- YAg2Si2 (space group No. 139): optB88-vdW average DOS within approximately ±0.2 eV of the Fermi level 0.213 states/eV per atom
- β-beryllia, uniaxial strain ε = +1% along [001]: PBEsol on HSE06 bands + spin-orbit coupling isotropically averaged electron mobility μ_e at 300 K 432.1 cm² V⁻¹ s⁻¹, electron mobility parallel to the applied stress at 300 K 489.1 cm² V⁻¹ s⁻¹, average electron mobility perpendicular to the stress at 300 K 403.7 cm² V⁻¹ s⁻¹
- VCuAl2 (space group No. 123): DFT-LDA average DOS within approximately ±0.2 eV of the Fermi level 0.403 states/eV per atom, average Fermi velocity 3.800 10⁵ m/s
- plumbic chloride (space group No. 121), at 4.5 GPa: PBEsol+D3(BJ) volume per atom 23.5 Å3/atom; vs experiment: PbCl4 (C2/c) at ambient pressure: volume = 30.40 Å³/atom (150 K, diffraction)
- HfCu4Pt (space group No. 216): GGA-PBEsol (remark: without LO-TO splitting) highest phonon wavenumber at q = 0 (without LO–TO splitting) 362 cm-1
- AuGaSe2 (space group P1), on the lattice of AuGaTe2: rVV10 ⟨d_NN⟩ 2.450 Å, average of the 4 shortest interatomic distances from the Se site 2.854 Å
- SrCd2SnSi (space group I4mm): GGA-PBEsol lowest optical-branch frequency at the BZ center (negative for an imaginary mode) -37.76 cm-1
- calcium tetrafluoroberyllate (space group No. 88): r2SCAN meta-GGA formation energy from the elements -3.89 eV per atom
- AlInWO6 (space group No. 149), +1% equibiaxial strain in (10-10): r2SCAN meta-GGA calculated electronic band gap 2.69 eV
- RbCl2 (space group No. 139), cell parameters taken from CsCl2: RS-DDH+SOC calculated direct gap E_g,dir 5.303 eV
- Sc4HfZrN4 (space group No. 12): r2SCAN meta-GGA average bond length from Zr to its 4 closest atoms 2.284 Å, average bond length from Hf to its 4 closest atoms 2.250 Å
- scandium sesquitelluride (space group No. 15), at 2 GPa: r2SCAN meta-GGA lowest optical-branch frequency at the BZ center (negative for an imaginary mode) 46.41 cm-1
- YNi2Ga4 (space group I4/mmm): HISS volume per atom 15.1 Å3/atom
- AlB2P3 (space group No. 156): GGA-PBEsol (remark: without LO-TO splitting) highest phonon wavenumber at q = 0 (without LO–TO splitting) 746 cm-1
- Cd5SSe2Te2 (space group R3m): r2SCAN meta-GGA formation energy from the elements -0.54 eV per atom
- Nb3Ru4Ag (space group No. 139): GGA-PBEsol lowest optical-branch frequency at the BZ center (negative for an imaginary mode) 87.65 cm-1, phonon-limited in-plane resistivity ρ_ab at 300 K 41.99 uOhm cm, ρ_c (phonon-limited, 300 K) 43.24 uOhm cm, electron-phonon coupling constant λ 0.561, electron mean free path at 300 K 17.65 nm